DFT results

rock-salt OZn | AM05 | computed widest gap near the Fermi level: 0.831 eV | computed gap between filled and empty levels: 0.831 eV; vs experiment: OZn (phase not stated): band gap = 3.4 eV (intrinsic, undoped)
O8ScTa2Y in P2, F_O defect (next to 2 Ta and 1 Y), 6.25% F | r2SCAN+D3(BJ)-ATM | computed widest gap near the Fermi level: 4.225 eV | computed gap between filled and empty levels: 0.322 eV
GeHfO4 in P63mc | HSE06 | computed widest gap near the Fermi level: 6.210 eV | computed gap between filled and empty levels: 6.210 eV
ordered In0.5Ga0.5P in P3m1 | LDA | computed widest gap near the Fermi level: 0.632 eV | computed gap between filled and empty levels: 0.632 eV; vs experiment: In0.5Ga0.5P (phase not stated): band gap = 1.8 eV
AlGaInS6Sc in R3 | AM05 | computed widest gap near the Fermi level: 1.139 eV | computed gap between filled and empty levels: 1.139 eV
6H-SZn in P63mc | GGA-PBEsol | computed widest gap near the Fermi level: 2.103 eV | computed gap between filled and empty levels: 2.103 eV; vs experiment: band gap = 3.84 eV (6H)
MgO8W2Zn in P2 | B3LYP | computed widest gap near the Fermi level: 4.664 eV | computed gap between filled and empty levels: 4.664 eV
AlBN2 in P3m1, neutral H interstitial, under -1% of biaxial strain in the (0001) plane, 36-atom cell | r²SCAN | computed widest gap near the Fermi level: 1.988 eV | computed gap between filled and empty levels: 1.193 eV
α-quartz GeO2 in P3221, neutral O vacancy, 27-atom cell | GGA-PBEsol | computed widest gap near the Fermi level: 3.407 eV | computed gap between filled and empty levels: 3.407 eV; vs experiment: undoped GeO2 (hexagonal, quartz type, P3121): band gap = 6.6 eV
ordered PbS0.5Se0.5 in R-3m | PBEsol0 | computed widest gap near the Fermi level: 1.432 eV | computed gap between filled and empty levels: 1.432 eV; vs experiment: PbS0.5Se0.5 (alloy, Fm-3m): band gap = 0.33 eV (300 K)
Mg2GeSiN4 in P21 | HSE06@PBE | computed widest gap near the Fermi level: 4.884 eV | computed gap between filled and empty levels: 4.884 eV
Ge4N8SiSn in R3m, V_N^{0} defect (next to 3 Ge and 1 Sn), 28-atom cell | GGA-PBEsol | computed widest gap near the Fermi level: 0.294 eV | computed gap between filled and empty levels: 0.000 eV